First-principles data

Ge3 Si8 Sn1 in No. 156; MACE-MPA-0 (machine-learned potential); volume: 22.3 Å³/atom
HfCo6Ge6 in P6/mmm; PBE; density of states within about 0.4 eV of the Fermi level: 0.737 states/eV per atom
Ge1 O2 in No. 141; HSEsol; calculated smallest direct gap: 4.837 eV [expt.: Ge1 O2 (rutile, P42/mnm): band gap 4.68 eV]
InS (indium sulfide) in No. 194, lattice fixed to that of InSe; PBE+D3(BJ); hole mass (harmonic mean over directions): 0.264 m_e; shear modulus (Hill average): 9.89 GPa; Young's modulus (Hill average): 22.70 GPa; elastic constant C11: 54.77 GPa; elastic constant C12: 11.74 GPa
CaMg2Sb2 in P-3m1; GW (G₀W₀@LDA); calculated band gap: 1.36 eV
WCoCuAl in Pmm2; r²SCAN; density of states within about 0.2 eV of the Fermi level: 0.500 states/eV per atom; mean Fermi velocity: 4.033 10⁵ m/s
α-GaN, under uniaxial strain of +2.4% in the [1-100] direction, other dimensions fixed; optB88-vdW (remark: without LO-TO splitting); highest zone-center phonon: 642 cm-1 [expt.: unstrained GaN (P63mc): highest zone-centre phonon 692 cm⁻¹ (300 K, inelastic x-ray scattering)]
Co in No. 225; PBE; elastic constant C12: 164.8 GPa; elastic constant C44: 139.6 GPa; largest spin moment on one atom: 1.678 μB [expt.: C12 160 GPa (298 K), C44 92 GPa (298 K); Co (cubic close-packed (fcc), nanocrystalline, Fm-3m): ordered moment 1.8 μB (film, 21.6 nm, for Co, 300 K, SQUID magnetometry)]
SrCu₄As₂ (strontium copper arsenide) in No. 166, (0001) biaxial strain, ε∥ = -3%, ε⊥ = 0; r²SCAN (remark: doubtful); energy relative to the unstrained cell: 25.57 meV/atom
antifluorite Cu₂Se; PBE+D4; volume: 15.9 Å³/atom [expt.: Cu2Se (F-43m): volume 16.60 Å³/atom (diffraction)]
W-Mo compound W₂Mo in No. 67, +1.2% equibiaxial strain in (001); r²SCAN; lattice constant a: 3.206 Å; lattice constant b: 4.546 Å; lattice constant c: 13.27 Å; density: 15.93 g/cm³; mean distance to the nearest neighbour: 2.728 Å; shortest distance from W to its first shell of neighbours: 2.728 Å
MgZn3O4 in I-42m, -1.5% biaxial strain in the (001) plane; PBE; volume: 12.2 Å³/atom
LaLuAl2O6 in I-42m; r²SCAN; lattice constant a: 5.254 Å; lattice constant c: 7.529 Å; density: 7.411 g/cm³; mean distance to the nearest neighbour: 1.991 Å
alpha-quartz SiO2 in P3221, +1% uniaxial strain along [11-20]; HSE06@PBE; calculated band gap: 7.65 eV [expt.: unstrained SiO2 (α-quartz, P3121): band gap 8.9 eV]
K1 Mn1 P2 S7 in No. 5; r²SCAN; calculated band gap: 0.00 eV
LiNbCl₆ (lithium niobium chloride) in No. 148; PBEsol; electron effective mass: 1.45 m_e